DFT results

r²SCAN predicts that low cristobalite (SiO2) has a crystal density of 2.32 g/cm3, an energy relative to competing phases of 7 meV atom⁻¹ and a crystal binding energy relative to isolated atoms of 6.46 eV/atom. In the lab, it shows a density of 2.3 g/cm³ (low cristobalite, 296 K) and a cohesive energy of 1855.3 kJ/mol, or 6.4095 eV per atom (α-cristobalite, 298 K, enthalpy of atomisation from thermochemical data). HSE06 gives Hg3Nb2O2F8 (Cm) a calculated energy gap of 2.02 eV. r²SCAN+D4 gives N4O9 (Amm2) a mean atomic volume of 15.4 Å³ per atom. r²SCAN, from the Fermi surface gives ZrMo2C (zirconium molybdenum carbide) (I4/mmm) a mean plasma energy ħω_p of 4.07 eV. r²SCAN gives TiMo2B4 (Immm) a mean atomic volume of 9.5 Å³ per atom. r²SCAN, of the electrons alone, at long wavelengths gives LaAlO3 (lanthanum aluminum oxide) (I4/mcm) a real part of the refractive index of 2.098 and a birefringence δ of 0.021. Experimentally, LaAlO3 (R-3c) has a refractive index of 2 (at 1240 nm, spectroscopic ellipsometry). r²SCAN predicts that Lu2TeS2 (R-3m) has an electronic part of the relative permittivity (εel) of 5.95, a lowest optical phonon frequency of 47 1/cm and a highest phonon frequency of 312 1/cm. r²SCAN predicts that CdInGaSe4 (I-4) has an E_form of -0.74 eV/atom. PBEsol gives Th2SbAs (R-3m) a total magnetic moment per atom of 0.00 Bohr magnetons per atom. PBEsol, fully quasi-harmonic predicts that WC-type MoP has a PBEsol orientation-averaged coefficient of linear thermal expansion α at 300 K in the full quasiharmonic approximation of 5.5 ppm/K. r²SCAN+rVV10 predicts that MgSeS (P213) has a mean atomic volume of 20.5 Å³ per atom. r²SCAN gives intermetallic UTc2 (R-3m) an E_form of -0.04 eV/atom. r²SCAN predicts that LaB2N (Cmmm) has a total magnetic moment per atom of 0.00 Bohr magnetons per atom. PBEsol gives NdS (neodymium sulfide) (Fm-3m) a PBEsol orientation-averaged coefficient of linear thermal expansion α at 300 K in the full quasiharmonic approximation of 10.8 ppm/K and a PBEsol thermal expansion mode cancellation ratio −α_neg/α_pos at 300 K of 0.0 %. When NdS (Fm-3m) is measured, the linear thermal expansion coefficient is 15.4 10⁻⁶/K (300 K). r²SCAN predicts that La2O2Se (P-3m1) (remark: without LO-TO splitting) has a highest phonon wavenumber at q = 0 (without LO–TO splitting) of 391 1/cm. PBEsol predicts that intermetallic Zr6OsPb2 (P-62m) has a logarithmic average phonon frequency ω_log of 9.9 meV, an intrinsic London penetration depth of 83 nm, a ξ_clean of 21 nm, a superconducting gap variation over the Fermi surface of 38 % and a product λ⟨ω²⟩ of EPC constant and mean square phonon frequency of 179 meV². r²SCAN predicts that GeCN2 (P2/c) has an E_form of 0.24 eV/atom. r²SCAN gives Al3BC3 (P63/mmc) a crystal density of 2.67 g/cm3, an energy relative to competing phases of 6 meV atom⁻¹ and a crystal binding energy relative to isolated atoms of 5.90 eV/atom. In the lab, Al3BC3 (phase not stated) shows a density of 2.58 g/cm³ (ceramic). linear response in PBEsol gives ThRhSi (thorium rhodium silicide) (P63/mmc) an electron-phonon coupling constant of 2.16. r²SCAN, from the optical spectrum predicts that CaMo6S8 (calcium molybdenum sulfide) (R-3) has an intraband plasma energy ħω_p of 1.58 eV. r²SCAN+rVV10 predicts that Rb2PbSnBr6 (rubidium lead tin bromide) (Fm-3m) has a conduction-band density of states effective mass of 0.80 mₑ, a minimum directional electron effective mass of 0.25 mₑ, a m*e along the heaviest axis of 0.25 mₑ, an energy of the next band above the CBM at the same k-point, relative to the CBM of 0.00 eV, a DOS effective mass md* for holes of 0.10 mₑ and a smallest principal effective mass of holes of 0.11 mₑ. r²SCAN gives Rb6Cd8O11 (rubidium cadmium oxide) (C2/c) (temperature: 300) a r2SCAN BTE 4ph share of heat-carrying phonon scattering at T = 300 K of 14 % and a Λ at κ_cum/κL = 0.5 (r2SCAN phonon BTE, 300 K) of 5.6 nm. r²SCAN predicts that intermetallic TaZn3 (Pm-3m) has a total magnetic moment per atom of 0.00 Bohr magnetons per atom. phonons alone in PBEsol, at 300 K predicts that L21 Ru2TiAl has an electron mean free path at 300 K of 4.2 nm.